DFT results

compound  symmetry  system  theory  remark  computed band gap [eV]  experiment
CsCl-type cesium iodide  Pm$\bar{3}$m  -  TPSS  -  4.03  band gap = 6.2 eV
ordered InSe$_{0.5}$S$_{0.5}$  P$\bar{6}$m2  +2% equibiaxial strain in (0001)  GW (G0W0@PBE)  -  0.73  -
YScTa$_{2}$O$_{8}$  P2  ε$_{biax}$ = +1.5% in the (001) plane, all other strains zero  DFT (LDA)  -  3.86  -
NiCdO4  Amm2  at 15 GPa  vdW-DF-C09  -  0.00  -
MoSSe  P$\bar{6}$m2  -  PBE0@PBE  -  1.85  MoSSe (Janus 1H monolayer, P3m1): optical gap = 1.75 eV (monolayer, 77 K, photoluminescence)
1T-platinum diselenide  P$\bar{3}$m1  ε$_{biax}$ = -3% in the (0001) plane, all other strains zero  rev-vdW-DF2  -  0.00  PtSe2 (1T, P-3m1): band gap = 0.62 eV (film, bilayer, scanning tunneling spectroscopy)
ordered Ge$_{0.2}$Si$_{0.8}$  R3m  +3% uniaxial strain parallel to [0001]  GFN1-xTB (tight binding)  -  0.34  Ge0.2Si0.8 (alloy, amorphous): optical gap = 1.62 eV (film, hydrogenated (a-Si1-xGex:H), glow discharge)
ordered W$_{0.5}$Mo$_{0.5}$B$_{2}$  P$\bar{3}$m1  0% unlike-species pairs, P$\bar{3}$m1 ordering  DFT-PBEsol  -  0.00  -
BiSbS$_{3}$  -  sheet  hybrid DFT (HSE06)  -  1.29  -
SbFeO3  R3m  -  hybrid DFT (HSE06)  -  3.27  -
Na$_{3}$BaLuSe$_{4}$  P$\bar{4}$3m  +1.5% uniaxial strain parallel to [001]  HSE06@PBE  -  3.21  -
HfF$_{2}$I$_{2}$  Cmmm  under 1 GPa  HSE06@PBE  -  2.67  -
zinc selenide (ZnSe)  -  +0.5% equibiaxial strain in (001)  PBEsol0  -  2.47  unstrained ZnSe (F-43m): band gap = 2.7 eV (bulk)
HfTeF$_{2}$  P4/mmm  +2% equibiaxial strain in (001)  B3LYP  -  1.02  -
ordered AlTe$_{0.25}$Se$_{0.25}$S$_{0.5}$  P3m1  +3% uniaxial strain parallel to [11$\bar{2}$0]  PBEsol+D3(BJ)  doubtful: the gap is so narrow that the bands may be crossed or inverted  0.06  -
Ge$_{3}$Bi$_{2}$Te$_{6}$  R3m  -  rev-vdW-DF2  -  0.00  Ge3Bi2Te6 (R-3m): band gap = 0.24 eV (0 K)
BaPbSn$_{2}$O$_{6}$  P4/mmm  -  revTPSS  -  1.40  -
SbB5N6  Amm2  -  PBE+D3(BJ)  -  0.00  -
MgY2Ge2  P4/mbm  -  DFT (LDA)  -  0.00  -
chalcopyrite MgSnAs2  I-42d  -  DFT (r2SCAN)  -  0.98  -
cubic perovskite cesium cadmium fluoride  -  -  HSE06@PBE  -  5.22  -
orthorhombic lanthanum yttrium oxide  Pnma  orthorhombic Pna2_1 symmetry before relaxation  DFT (r2SCAN)  -  5.03  -
HfZrTiSiO$_{8}$  P2  ε$_{biax}$ = +2% in the (100) plane, all other strains zero  DFT (r2SCAN)  -  3.01  -
VGeSi  Fdd2  -  DFT (LDA)  -  0.00  -